DFT results

## CdZn2Te3 in Cc, No. 9
r2SCAN+rVV10 results
bulk modulus K: 49 GPa

## TiFe14Ga in Cmmm
DFT-r2SCAN results
V/N: 12 Å³/atom

## (150) Ca3Bi2O surface in Cmcm, No. 63
r2SCAN+rVV10 results
surface energy σ: 0.6 J/m^2

## Ni2ScSbO6 in R3
DFT-r2SCAN results
maximum on-site magnetic moment: 1.61 μB
μ0M: 0.00 T
energy by which FM order is favored over the best competing order: -26 meV per magnetic atom
lab value: ordered moment 1.72 μB (for Ni, 4 K, neutron powder diffraction)

## ordered CdTe0.2S0.8 in P3m1, No. 156
r2SCAN+rVV10 results
shear modulus G: 15 GPa
tensile modulus: 41.2 GPa

## Li2SrSnSe4 in I-42m, No. 121
r2SCAN+rVV10 results
calculated smallest direct gap: 2.05 eV

## (0001) C14 TiZn2 surface in P6_3/mmc, No. 194
DFT-PBEsol results
surface energy σ: 1.8 J/m^2

## SrRh2H7 in I4/mmm, No. 139
DFT-r2SCAN results
calculated energy gap: 0.0 eV

## Ti4GaC2 in Cmcm
DFT-r2SCAN results
shear modulus G: 121 GPa
tensile modulus: 295 GPa

## BaMg2O3 in Cmc21
DFT-r2SCAN results
bulk modulus K: 94 GPa

## Sc2Se2S in Fddd, No. 70, light: lamp, lifetime: 1, gap: HSE06, bands: semilocal
a photovoltaic cell's simulation (drift-diffusion, with HSE06's gap and AMSET on r2SCAN's bands) results
η_cell under lamp irradiation: 2.29 %
Voc under lamp light: 0.35 V
short-circuit current per unit incident power under lamp illumination: 107 mA/W
FF (lamp illumination): 62 %

## A-lanthanum(III) oxide
derived from the RPA on formation and cohesion (on r2SCAN's orbitals) results
RPA formation energy per O atom: -6.00 eV

## Pr2SnSi2S8 in Cc, No. 9
DFT-r2SCAN results
bulk modulus K: 34 GPa

## MgGaF5 in C2221
DFT-HSE06 results
calculated energy gap: 8.3 eV

## CaCTeO5 in Pbca, No. 61
DFT-r2SCAN results
E_f: -1.9 eV/atom

## Ta2V2C3 in C2/m
r2SCAN+DMFT at 600 K with a fixed double counting, paramagnetic results
DMFT spectral gap in the paramagnetic state: 0.0 eV
effective mass enhancement from dynamical mean-field theory: 1.16
linear specific-heat coefficient γ (DMFT, per f.u.): 9.3 mJ/(mol K²)
largest DMFT instantaneous on-site magnetic moment (z component): 1.74 μB
largest long-time local moment (z component, paramagnetic DMFT): 0.13 μB

## Zn3V2O8 in Cmce
the RPA on formation and cohesion (on r2SCAN's orbitals) results
random-phase-approximation (RPA) formation energy: -2.064 eV/atom

## Ca4As2S in I-42d
derived from G₀W₀@HSE06 results
G0W0 correction to the HSE06 band gap: 0.60 eV

## ZrNi3Ga2 in P6_3/mmc, No. 194
DFT-r2SCAN results
remark: the magnetic order is undecided
maximum on-site magnetic moment: 0.24 μB
μ0M: 0.00 T
absolute value of the spin polarization at EF: 0.00 %
energy by which FM order is favored over the best competing order: -2 meV per magnetic atom

## Gd2CuO4 in I4/mmm
r2SCAN+U results
V/N: 13 Å³/atom
lab value: volume 12.85 Å³/atom (diffraction)

## Bi3CuO6 in P2/m, No. 10
r2SCAN+U results
calculated smallest direct gap: 0.76 eV

## Sc3CuGa2 in P-3m1, No. 164
DFT-r2SCAN results
shear modulus G: 44 GPa
tensile modulus: 113 GPa

## PrMgGa in P-62m, No. 189
DFT-r2SCAN results
shear modulus G: 41.7 GPa
tensile modulus: 101 GPa

## Rb6Si2O7 in P21/c
G0W0 with the Bethe-Salpeter equation (from r2SCAN) results
calculated Eg^opt (G0W0+BSE): 5.39 eV
lowest direct exciton energy (G0W0+BSE): 5.39 eV
calculated Eb of the optical-gap exciton: 0.78 eV